DFT-r2SCAN predicts that AlGaP2Te4Se4 (space group P1) (-0.5% uniaxial strain along [100]) (remark: doubtful) has a m_h* (harmonic average over directions) of 0.512 m₀.
DFT-r2SCAN predicts that cubic calcium metasilicate perovskite (space group Pm-3m, no. 221) (under 6 GPa) has a m_h* (harmonic average over directions) of 0.872 m₀.
DFT (LDA) predicts that Cd3Zn2STe4 (space group Cm) (at 3 GPa) has a m_h* (harmonic average over directions) of 0.163 m₀.
GFN1-xTB (tight binding) gives tungsten diselenide (space group P-6m2, no. 187) (+3.6% shear, axes [11-20] and [1-100]) a m_h* (harmonic average over directions) of 0.920 m₀, an E_strain of 6.030 meV per atom and a shearing stress (τ) of 2.763 GPa. In the lab, WSe2 (1H monolayer, P63/mmc) shows a hole mass of 0.4 m_e (monolayer, doped, scanning SET compressibility).
rVV10 gives urea phase IV (CH4N2O) a m_h* (harmonic average over directions) of 2.856 m₀.
DFT-r2SCAN predicts that VGeO4 (space group Pmmn, no. 59) has a m_h* (harmonic average over directions) of 3.858 m₀, a maximum atom-resolved spin moment of 0.880 μB and an energy relative to the I41md ordering of 2.030 meV per atom.
HLE17 predicts that CdMg4S3Te2 (space group Imm2) has a m_h* (harmonic average over directions) of 0.724 m₀.
WC predicts that GeSi13 (space group Cm, no. 8) (under 1.5 GPa) has a m_h* (harmonic average over directions) of 0.214 m₀.
r²SCAN+D3(BJ) predicts that delta-gallium selenide (space group P6_3mc, no. 186) (+3.6% shear, axes [11-20] and [0001]) has a m_h* (harmonic average over directions) of 0.308 m₀, an E_strain of 0.935 meV per atom and a shearing stress (τ) of 0.335 GPa. In the lab, GaSe (P63mc) shows a hole mass of 1.33 m_e (film, 2 layers, in the basal plane, room-temperature ARPES).
r²SCAN+rVV10 predicts that BaSr2Mg3O6 (space group C2) has a m_h* (harmonic average over directions) of 2.902 m₀.
r²SCAN+D4 predicts that C14H8N2Se3 (space group Pca2_1, no. 29) (under 2 GPa) has a m_h* (harmonic average over directions) of 3.622 m₀.
DFT-PBEsol gives Sn2Ca4S3O5 (space group Pm, no. 6) (under biaxial strain of +1% in the (001) plane, other dimensions fixed) (remark: doubtful) a m_h* (harmonic average over directions) of 0.780 m₀.
SG4 predicts that ZnPbTe2 (space group R3m, no. 160) ((0001) in-plane biaxial strain of +1%) has a m_h* (harmonic average over directions) of 0.413 m₀.
r²SCAN+D3(BJ) gives HfPtS4 (space group P1) (remark: doubtful) a m_h* (harmonic average over directions) of 1.121 m₀.
PBEsol+SOC gives scandium bromide (space group P6_3/m, no. 176) a m_h* (harmonic average over directions) of 0.669 m₀.
DFT-PBEsol gives HgCdBeTe3 (space group Cm, no. 8) a m_h* (harmonic average over directions) of 0.158 m₀, a G_H of 19.37 GPa, a polycrystalline Young's modulus (Hill) of 51.03 GPa, an isotropic Poisson ratio (VRH) of 0.318 and a polycrystalline P-wave velocity of 3.321 km s⁻¹.
LDA+U predicts that cubic lead titanate (space group Pm-3m, no. 221) has a m_h* (harmonic average over directions) of 0.429 m₀.
r²SCAN+D3(BJ) predicts that GePSe (space group C2/m, no. 12) has a m_h* (harmonic average over directions) of 0.574 m₀.
rev-vdW-DF2 predicts that C2H6Cl5SeTa (space group Cmc2_1, no. 36) (under 1 GPa) has a m_h* (harmonic average over directions) of 4.804 m₀.
DFT-PBEsol predicts that MgCu2Cl4 (space group Aem2, no. 39) (under 1.5 GPa) (remark: doubtful) has a m_h* (harmonic average over directions) of 1.570 m₀.
rev-vdW-DF2 predicts that TeI (space group P-1) (remark: doubtful: it relaxed to a cell whose proportions differ from the given one's by over 8%) has a m_h* (harmonic average over directions) of 0.809 m₀.
rVV10 predicts that C4H12F4O2Te2Pb2 (space group P-1, no. 2) (under 4.5 GPa) has a m_h* (harmonic average over directions) of 1.683 m₀.
DFT-r2SCAN gives PbTlIBr2 (space group Cmc2_1, no. 36) (remark: doubtful) a m_h* (harmonic average over directions) of 0.757 m₀.
DFT-r2SCAN predicts that hexagonal lanthanum oxide (+3.6% shear, axes [0001] and [1-100]) (remark: doubtful) has a m_h* (harmonic average over directions) of 1.627 m₀.